Calculated properties

Calculations on the Pd-Cu-Sn compound PdCuSn₂ (No. 164) with optB86b-vdW yield a formation energy of -0.30 eV/atom.

With GGA-PBE, we obtain for ordered Cs₀.₇₅Na₀.₂₅F (No. 221) a formation energy of -2.53 eV/atom.

Calculations on the zirconium vanadium carbide ZrVC₂ (No. 166) with GGA-PBE yield a formation energy of -0.62 eV/atom.

Calculations on BAl₂P₂As (No. 156) with WC (remark: doubtful: it includes the strain energy of another functional's geometry) yield a formation energy of -0.29 eV/atom.

With GGA-PBEsol, we obtain for Ti₂HfCN₂ (No. 156) a formation energy of -1.58 eV/atom.

Calculations on HfTaCN (No. 156) with GGA-PBEsol yield a formation energy of -1.17 eV/atom.

With DFT-LDA, we obtain for TiHfCO (No. 123) a formation energy of -1.92 eV/atom.

Calculations on the Rh-Ni-Ti compound RhNiTi₂ (No. 123) with MACE-MPA-0 (machine-learned potential) yield a formation energy of -0.56 eV/atom.

Calculations on M'-YTaO4 (P2/c) with DFT-LDA yield a formation energy of -3.66 eV/atom. In the lab, it shows a formation enthalpy of -2067 kJ/mol (M' monoclinic, powder, 298 K, oxide melt solution calorimetry with literature oxide enthalpies).

With DFT-LDA, we obtain for InAl₂NAs₂ (No. 119) a formation energy of -0.43 eV/atom.

Calculations on the La-Pt compound LaPt₅ (No. 191) with r2SCAN meta-GGA yield a formation energy of -0.83 eV/atom.

With r2SCAN meta-GGA, we obtain for the Mg-Ag-Bi compound MgAgBi (No. 216) a formation energy of -0.14 eV/atom.

Calculations on wurtzite CdSe (No. 186) with GGA-PBE yield a formation energy of -0.63 eV/atom. In the lab, it shows a formation enthalpy of -143.8 kJ/mol (α, 298.15 K, second law evaluation, transpiration vapour pressure).

With DFT-LDA, we obtain for the beryllium zinc sulfide BeZnS₂ (No. 156) a formation energy of -1.01 eV/atom.

With r2SCAN meta-GGA, we obtain for the Mo-Al compound Mo₃Al (No. 71) a formation energy of -0.11 eV/atom.

With DFT-LDA, we obtain for SrAs2O6 (P-31m) a formation energy of -2.09 eV/atom.